DFT results

Pt2SnSb (P-6m2) | the RPA on formation and cohesion (on PBEsol's orbitals) (remark: from white Sn) | formation energy in the random phase approximation: -0.54 eV/atom
ScNiAs (scandium nickel arsenide) (#62) | the RPA on formation and cohesion (on PBEsol's orbitals) (remark: from grey As) | formation energy in the random phase approximation: -1.07 eV/atom
intermetallic ScGa (#123) | the RPA on formation and cohesion (on PBEsol's orbitals) | formation energy in the random phase approximation: -0.59 eV/atom | RPA cohesive energy: 3.73 eV/atom
ZrTiB4 (zirconium titanium boride) (#191) | the RPA on formation and cohesion (on PBEsol's orbitals) (remark: from hcp Zr and hcp Ti) | formation energy in the random phase approximation: -1.05 eV/atom
MoB (Pnma) | the RPA on formation and cohesion (on PBEsol's orbitals) | formation energy in the random phase approximation: -0.48 eV/atom | RPA cohesive energy: 6.43 eV/atom; vs measured: MoB (I41/amd): formation enthalpy -104 kJ/mol (at 298 K)
NbPtGe (Pnma) | the RPA on formation and cohesion (on PBEsol's orbitals) | formation energy in the random phase approximation: -0.61 eV/atom
La2PtSi2 (lanthanum platinum silicide) (#8) | the RPA on formation and cohesion (on PBEsol's orbitals) | formation energy in the random phase approximation: -0.94 eV/atom
ScNiC2 (P4/nmm) | the RPA on formation and cohesion (on PBEsol's orbitals) | formation energy in the random phase approximation: -0.34 eV/atom